Computed values

Within r2SCAN, tetragonal Al2 Ti1 Zn1 (P4/mmm) is found to have a formation energy of -0.42 eV per atom. Measurements on Al2 Ti1 Zn1 (alloy, Pm-3m) find a formation enthalpy of -140 kJ/mol (300 K, direct drop calorimetry).

Within r2SCAN, hexagonal Ir1 Mn3 Zr2 (P6_3/mmc) is found to have a bulk modulus of 121 GPa.

AgCuCdSiTe4 (I-4) (temperature: 300) was studied in r2SCAN, where its lattice thermal conductivity along c at 300 K by the Boltzmann equation in r2SCAN equals 2.09 W/(m K).

AgBS2 (I-42d) was studied in HSE06, where its computed band gap equals 3.01 eV.

tetragonal Cd1 Nb2 Ru3 (P4/mmm) was studied in r2SCAN, where its shear modulus equals 91 GPa and its Young's modulus equals 235 GPa.

Li7V5O12 (C2/m) was studied in r2SCAN+U, where its bulk modulus equals 121 GPa.

trigonal Ge1 Mg1 O6 Te1 (P-31c) was studied in r2SCAN, where its density equals 5.49 g/cm³, its energy above competing phases equals -5 meV/atom and its cohesive energy equals 4.55 eV/atom.

Li4IrO4 (I4/m) was studied in r2SCAN, where its magnetic moment equals 0.00 μB per atom.